Calculated properties

## TaNb$_2$VN$_4$ [R3m, #160]
LAK results
calculated band gap: 0.0 eV

## CaLa$_2$S$_4$ [I$\bar{4}$2d, #122]
HSE06 results
calculated band gap: 3.1 eV
lab value: CaLa2S4 (Th3P4 type, I-43d): band gap = 2.7 eV (powder)

## In$_2$GaSeS$_3$ [P3m1, #156]
LDA results
calculated band gap: 0.0 eV

## BaBiO$_2$Cl [Cmcm, #63], using the PbBiO$_2$Cl cell parameters
LDA results
calculated band gap: 3.4 eV
lab value: unstrained BaBiO2Cl (Cmcm): band gap = 3.71 eV (powder, UV-vis diffuse reflectance)

## SnS$_2$ [I$\bar{4}$2d, #122]
HSE06 results
calculated band gap: 2.6 eV
lab value: SnS2 (berndtite, P-3m1): band gap = 2.1 eV

## Ge$_4$STe$_3$ [Pm, #6]
HSE06 results
remark: doubtful: the step to a band edge, which was taken from another method's bands, may not hold here
calculated band gap: 0.7 eV

## GaBAs$_2$ [P$\bar{4}$m2, #115], using the GaBP$_2$ cell parameters
r²SCAN results
calculated band gap: 0.4 eV

## PbMgFeH$_6$ [F$\bar{4}$3m, #216], at p = 12 GPa
PBEsol results
calculated band gap: 0.2 eV